DFT results

With PBE, we obtain for PtP2 (space group P-3m1) an electronic DOS in a window of about ±0.2 eV centered on the Fermi energy of 0.347 states/eV per atom.
Calculations on antiperovskite ZnCNi3 ((001)-plane biaxial strain: +2%) with PBEsol yield an electronic DOS in a window of about ±0.2 eV centered on the Fermi energy of 0.815 states/eV per atom, an E_strained − E_unstrained of 10.62 meV/atom and a mean in-plane normal stress in the tension-positive convention of 7.937 GPa.
With PBEsol, we obtain for LaYCu2Sb4 (space group P4mm) (+1.2% uniaxial deformation along [100]) an electronic DOS in a window of about ±0.2 eV centered on the Fermi energy of 0.321 states/eV per atom, an E_strained − E_unstrained of 0.996 meV/atom and a uniaxial stress (tension positive) of 1.004 GPa.
With optB88-vdW, we obtain for ZrTa3Si4 (space group Pmm2) an electronic DOS in a window of about ±0.2 eV centered on the Fermi energy of 0.468 states/eV per atom.
Calculations on CoNiIn (space group P3m1) ((0001)-plane biaxial strain: +2%) with PBEsol yield an electronic DOS in a window of about ±0.2 eV centered on the Fermi energy of 1.070 states/eV per atom, a spin polarization near EF of -49.13 %, a maximum local spin moment of 1.069 Bohr magnetons, an E_strained − E_unstrained of 10.28 meV/atom and a mean in-plane normal stress in the tension-positive convention of 6.176 GPa.
Calculations on Cu4SeTe3 (space group P4mm) with rev-vdW-DF2 yield an electronic DOS in a window of about ±0.2 eV centered on the Fermi energy of 0.546 states/eV per atom.
With PBEsol, we obtain for CoPt2Ni (space group Pmmm) ((001)-plane biaxial strain: -1.5%) an electronic DOS in a window of about ±0.2 eV centered on the Fermi energy of 1.112 states/eV per atom, a mean Fermi velocity ⟨vF⟩ of 3.253 10⁵ m/s, a spin polarization near EF of -50.22 %, a maximum local spin moment of 1.970 Bohr magnetons, an E_strained − E_unstrained of 9.800 meV/atom and a mean in-plane normal stress in the tension-positive convention of -7.481 GPa.
Calculations on Co2B (space group I4/mcm) with LDA yield an electronic DOS in a window of about ±0.2 eV centered on the Fermi energy of 1.086 states/eV per atom, a spin polarization near EF of -46.89 % and a maximum local spin moment of 0.795 Bohr magnetons. In experiments on it, the ordered moment is 0.8 μB (tetragonal CuAl2-type, for Co).